PBEsol predicts that BaAlGeH (P3m1) (+2% biaxial strain in the (0001) plane) has a hole effective mass (harmonic mean over directions) of 0.524 m0, a Hill shear modulus of 37.92 GPa, a VRH Young's modulus of 88.40 GPa, an elastic constant C11 of 114.6 GPa and an elastic constant C12 of 21.12 GPa.
PBEsol gives delafossite cuprous aluminate (R-3m) (under uniaxial strain of -0.75% in the [11-20] direction) (remark: doubtful) a hole effective mass (harmonic mean over directions) of 2.028 m0. Experimentally, unstrained CuAlO2 (delafossite 3R, R-3m) has a hole mass of 0.6 m_e (single crystal, in the basal plane, 300 K, ARPES).
PBE gives silicon carbide (P3m1) (pressurized to 5 GPa) a hole effective mass (harmonic mean over directions) of 0.580 m0. Experiment gives SiC (phase not stated) at ambient pressure a hole mass of 1 m_e.
RPBE+D3 predicts that Zn2MgO3 (I-4m2) (under uniaxial strain of +4.5% in the [001] direction) has a hole effective mass (harmonic mean over directions) of 0.699 m0.